{"formula": "WNbSe₄", "sg": "P6̄m2, #187", "xc": "rev-vdW-DF2", "atomic volume [Å³ per atom]": 21.2}
{"formula": "Mo4SeTe7", "sg": "P3m1", "xc": "rev-vdW-DF2", "remark": "doubtful", "electron band mass [m₀]": 0.83}
{"formula": "Ga₃P₂As", "sg": "P3m1, #156", "xc": "DFT (PBEsol)", "atomic volume [Å³ per atom]": 20.9}
{"formula": "Pt₈CoFe₃", "sg": "P2/m, #10", "case": "in the Fe₃CoNi₈ lattice", "xc": "DFT-LDA", "remark": "doubtful", "mean nearest-neighbor separation [angstrom]": 2.377, "average distance from the Pt site to its 12 nearest neighbors [angstrom]": 2.443}
{"formula": "ordered Sn₀.₁Si₀.₉", "sg": "I4̄m2, #119", "xc": "DFT (PBE)", "remark": "doubtful: the gap is so narrow that the bands may be inverted", "electron band mass [m₀]": 0.29}
{"formula": "Co2AlF9", "sg": "C2", "xc": "PBE+U", "E_form [eV per atom]": -2.74}
{"formula": "Al₃GaAsSb₃", "sg": "Cm, #8", "case": "ε_biax = -2% in the (100) plane", "xc": "HSE06@PBE", "theoretical direct gap Eg,dir [eV]": 1.214}
{"formula": "ZrCl₄", "sg": "P2/c, #13", "case": "ε_biax = -1.2% in the (001) plane", "xc": "PBE+D3(BJ)", "lowest ω_opt(Γ) (< 0 if imaginary) [cm^-1]": 46.76, "ε∞ (isotropic average)": 3.438, "static refractive index n(0) averaged over directions": 1.854}
{"formula": "ZnAgMn₆N₂", "sg": "P4/mmm, #123", "case": "uniaxially strained by +2.4% along [100]", "xc": "DFT (PBEsol)", "atomic volume [Å³ per atom]": 11.0}
{"formula": "PtHfSe₄", "sg": "C2/m, #12", "case": "ε_biax = -0.8% in the (100) plane", "xc": "rev-vdW-DF2", "atomic volume [Å³ per atom]": 23.3}
{"formula": "NbNO", "sg": "I4₁md, #109", "case": "P = 8 GPa", "xc": "DFT (PBE)", "electron band mass [m₀]": 0.35}
{"formula": "Ge₃C", "sg": "R3m, #160", "xc": "GFN1-xTB (tight binding)", "N(E) within ~0.2 eV of EF [states/eV per atom]": 0.122, "polycrystalline shear modulus in the Voigt-Reuss-Hill approximation [GPa]": 28.92, "VRH Young's modulus [GPa]": 78.64, "elastic tensor component C11 [GPa]": 117.7, "elastic tensor component C12 [GPa]": 87.23, "elastic tensor component C13 [GPa]": 60.27}
{"formula": "pyrochlore Hf₂Lu₂O₇", "xc": "r2SCAN+D3(BJ)-ATM", "E_form [eV per atom]": -3.80}
{"formula": "LiK₅Se₃", "sg": "P6̄2m, #189", "xc": "DFT (PBEsol)", "atomic volume [Å³ per atom]": 34.5}
{"formula": "ZrK₄CO₆", "sg": "C2, #5", "case": "in the K₄TiCO₆ lattice", "xc": "DFT (PBEsol)", "electron band mass [m₀]": 0.59}
{"formula": "GaBPSb", "sg": "R3m", "xc": "r2SCAN meta-GGA", "lowest ω_opt(Γ) (< 0 if imaginary) [cm^-1]": 84.66}
{"formula": "Fe6CuNi", "sg": "P4/mmm", "xc": "DFT (PBE)", "atomic volume [Å³ per atom]": 11.7}
{"formula": "TiAgAl2", "sg": "Fm-3m", "xc": "DFT (PBE)", "remark": "without LO-TO splitting", "ω_max(Γ) [cm^-1]": 279}
{"formula": "In₂Ni₃Cu", "sg": "P6̄m2, #187", "case": "ε_biax = +0.5% in the (0001) plane", "xc": "DFT (PBEsol)", "a-axis lattice constant [angstrom]": 5.111, "c lattice constant [angstrom]": 4.106, "density ρ [g/cm³]": 8.388, "mean nearest-neighbor separation [angstrom]": 2.491, "shortest In–neighbor distance in the first coordination shell [angstrom]": 2.556, "largest In–ligand distance in the first coordination shell [angstrom]": 2.566}
{"formula": "ZrVCo", "sg": "Amm2", "xc": "DFT (PBE)", "highest spin magnetic moment among all atomic sites [μB]": 0.000}
{"formula": "Li4NaF5", "sg": "I4/mmm", "xc": "r2SCAN meta-GGA", "theoretical direct gap Eg,dir [eV]": 9.008}
{"formula": "AgCoSi₂", "sg": "Pmc2₁, #26", "case": "ε_biax = -3% in the (100) plane", "xc": "DFT (PBEsol)", "a-axis lattice constant [angstrom]": 3.503, "lattice parameter b [angstrom]": 5.910, "c lattice constant [angstrom]": 5.215, "density ρ [g/cm³]": 6.859, "mean nearest-neighbor separation [angstrom]": 2.299, "shortest Co–neighbor distance in the first coordination shell [angstrom]": 2.225}
{"formula": "WZnO₄", "sg": "I4₁/a, #88", "xc": "rVV10", "atomic volume [Å³ per atom]": 11.7, "lab value": "WZnO4 (P2/c): volume 11.03 Å³/atom (diffraction)"}
{"formula": "CuNaF₂", "sg": "P4/mmm, #123", "xc": "optB88-vdW", "atomic volume [Å³ per atom]": 12.3}
{"formula": "NiFeB₂", "sg": "Pmc2₁, #26", "case": "-2.25% strain along the [100] axis, no transverse cell relaxation", "xc": "DFT (PBE)", "remark": "doubtful", "N(E) within ~0.2 eV of EF [states/eV per atom]": 0.337}
{"formula": "SiGe", "sg": "P-3m1", "xc": "r2SCAN meta-GGA", "remark": "doubtful: it includes the strain energy of another functional's geometry", "E_form [eV per atom]": 0.03}
{"formula": "PtTiSi", "sg": "F4̄3m, #216", "case": "P = 16 GPa", "xc": "DFT-LDA", "atomic volume [Å³ per atom]": 15.2}
{"formula": "NbWSi₂", "sg": "Immm, #71", "xc": "DFT (PBE)", "N(E) within ~0.2 eV of EF [states/eV per atom]": 0.552, "average Fermi velocity [10⁵ m/s]": 6.845}
{"formula": "As", "sg": "Im3̄m, #229", "xc": "PBE+D3(BJ)", "N(E) within ~0.4 eV of EF [states/eV per atom]": 0.523, "total energy with respect to the Pm3̄m structure [meV per atom]": 303.2}
{"formula": "NbErO₂", "sg": "R3̄m, #166", "xc": "MACE-MPA-0 (machine-learned potential)", "polycrystalline shear modulus in the Voigt-Reuss-Hill approximation [GPa]": 108.2, "VRH Young's modulus [GPa]": 285.0, "elastic tensor component C11 [GPa]": 384.4, "elastic tensor component C12 [GPa]": 174.5, "elastic tensor component C13 [GPa]": 211.6, "elastic tensor component C33 [GPa]": 378.3}
{"formula": "Ga2AlSb3", "sg": "P3m1", "xc": "DFT-LDA", "remark": "doubtful: the gap is so narrow that the bands may be inverted", "hole eff. mass (directional harmonic avg.) [m₀]": 0.079}
{"formula": "Hg₃Cd₄SeTe₆", "sg": "R3m, #160", "xc": "DFT (PBE)", "atomic volume [Å³ per atom]": 35.7}